[HSE06+D3] NaH2N (space group P-421m) (remark: without LO-TO splitting): highest-frequency Γ mode without LO–TO splitting = 3443 cm^-1 [experiment: NaH2N (Fddd): highest zone-centre phonon 3258 cm⁻¹ (powder, 295 K, Raman spectroscopy)]
[PET-OMat-S (machine-learned potential)] NbV5Sn2 (space group P-4m2) (remark: without LO-TO splitting): highest-frequency Γ mode without LO–TO splitting = 253 cm^-1
[r2SCAN meta-GGA] In7PAs6 (space group No. 160), [11-20] axis strained uniaxially by -2% (remark: without LO-TO splitting): highest-frequency Γ mode without LO–TO splitting = 318 cm^-1
[SevenNet-l3i5+D3(BJ) (machine-learned potential)] ordered AlP0.75As0.25 (space group No. 156) (remark: without LO-TO splitting): highest-frequency Γ mode without LO–TO splitting = 429 cm^-1
[DFT (PBEsol)] BeCd4SSe4 (space group No. 44) (remark: without LO-TO splitting): highest-frequency Γ mode without LO–TO splitting = 461 cm^-1
[DFT (PBEsol)] rock-salt RbI (space group Fm-3m) (remark: without LO-TO splitting): highest-frequency Γ mode without LO–TO splitting = 74 cm^-1 [experiment: RbI (Fm-3m): highest zone-centre phonon 76 cm⁻¹ (film, far-infrared transmission)]
[optB88-vdW] ordered AlP0.5Sb0.5 (space group No. 160) (remark: without LO-TO splitting): highest-frequency Γ mode without LO–TO splitting = 423 cm^-1
[DFT (PBEsol)] SrLa2S2H4 (space group No. 139), at the lattice parameters of SrAc2S2H4 (remark: without LO-TO splitting): highest-frequency Γ mode without LO–TO splitting = 946 cm^-1
[DFT (PBEsol)] Ba3Sc2ZrO9 (space group No. 164), +4.5% biaxial strain parallel to (11-20) (remark: without LO-TO splitting): highest-frequency Γ mode without LO–TO splitting = 665 cm^-1
[HSE06 hybrid DFT] Sc2BN3 (space group No. 12) (remark: without LO-TO splitting): highest-frequency Γ mode without LO–TO splitting = 1077 cm^-1
[DFT-LDA] MgNi2Al (space group No. 225) (remark: without LO-TO splitting): highest-frequency Γ mode without LO–TO splitting = 357 cm^-1
[r2SCAN meta-GGA] Ca2SrI6 (space group No. 189) (remark: without LO-TO splitting): highest-frequency Γ mode without LO–TO splitting = 143 cm^-1
[HISS] HfSH2 (space group R3m) (remark: without LO-TO splitting): highest-frequency Γ mode without LO–TO splitting = 1526 cm^-1
[DFT (PBEsol)] ordered Mg0.25Zn0.75S (space group No. 215), at the lattice parameters of Zn3CdS4 (remark: without LO-TO splitting): highest-frequency Γ mode without LO–TO splitting = 348 cm^-1
[r2SCAN meta-GGA] Mg2Cd2ZnTe5 (space group No. 119) (remark: without LO-TO splitting): highest-frequency Γ mode without LO–TO splitting = 287 cm^-1
[DFT (PBEsol)] CdTiTeO6 (space group No. 149) (remark: without LO-TO splitting): highest-frequency Γ mode without LO–TO splitting = 661 cm^-1
[r2SCAN meta-GGA] HfAlC2 (space group No. 123) (remark: without LO-TO splitting): highest-frequency Γ mode without LO–TO splitting = 665 cm^-1
[DFT (PBEsol)] Sn6SiO8 (space group No. 216) (remark: without LO-TO splitting): highest-frequency Γ mode without LO–TO splitting = 822 cm^-1
[r2SCAN meta-GGA] CsKAsH (space group No. 156), at the lattice parameters of CsKPH (remark: without LO-TO splitting): highest-frequency Γ mode without LO–TO splitting = 1971 cm^-1
[DFT (PBEsol)] Pb3CdSe2Te2 (space group No. 160), at the lattice parameters of Hg3CdSe2Te2 (remark: without LO-TO splitting): highest-frequency Γ mode without LO–TO splitting = 167 cm^-1
[PET-MAD-S 1.6 (machine-learned potential)] Mo3In (space group P4/mmm) (remark: doubtful: it relaxed to a cell whose proportions differ from the given one's by over 8%; without LO-TO splitting): highest-frequency Γ mode without LO–TO splitting = 203 cm^-1
[HSEsol] CuBiW2O8 (space group No. 1) (remark: without LO-TO splitting): highest-frequency Γ mode without LO–TO splitting = 936 cm^-1
[r2SCAN meta-GGA] PbGe2S6 (space group No. 43) (remark: without LO-TO splitting): highest-frequency Γ mode without LO–TO splitting = 426 cm^-1
[rVV10] PdSiSO2 (space group No. 51), at 4 GPa (remark: without LO-TO splitting): highest-frequency Γ mode without LO–TO splitting = 969 cm^-1
[DFT (PBEsol)] Ba2ZrSnO6 (space group No. 225) (remark: without LO-TO splitting): highest-frequency Γ mode without LO–TO splitting = 770 cm^-1
[HSE06 hybrid DFT] MoPt2-type VPt2 (space group No. 71), +1% biaxial strain parallel to (001) (remark: without LO-TO splitting): highest-frequency Γ mode without LO–TO splitting = 228 cm^-1
[rVV10] iodine (I) (space group No. 13), -1% biaxial strain parallel to (001) (remark: without LO-TO splitting): highest-frequency Γ mode without LO–TO splitting = 140 cm^-1 [experiment: unstrained I (Cmce): highest zone-centre phonon 189.3 cm⁻¹ (Raman spectroscopy)]
[DFT (PBEsol)] PbLaAuSeTe2 (space group No. 63), at the lattice parameters of PbLaAgSeTe2 (remark: without LO-TO splitting): highest-frequency Γ mode without LO–TO splitting = 152 cm^-1
[DFT (PBEsol)] NiAuAg2 (space group No. 160) (remark: without LO-TO splitting): highest-frequency Γ mode without LO–TO splitting = 237 cm^-1
[HSE06+D3] BCl (space group P42/nmc), at 1.5 GPa (remark: without LO-TO splitting): highest-frequency Γ mode without LO–TO splitting = 1406 cm^-1 [experiment: BCl (P42/nmc) at ambient pressure: highest zone-centre phonon 1302 cm⁻¹ (Raman and infrared spectroscopy)]
[LDA+SOC] KIF2 (space group No. 194) (remark: without LO-TO splitting): highest-frequency Γ mode without LO–TO splitting = 479 cm^-1
[PET-OMat-S (machine-learned potential)] HfV3Si2C2 (space group No. 156) (remark: without LO-TO splitting): highest-frequency Γ mode without LO–TO splitting = 646 cm^-1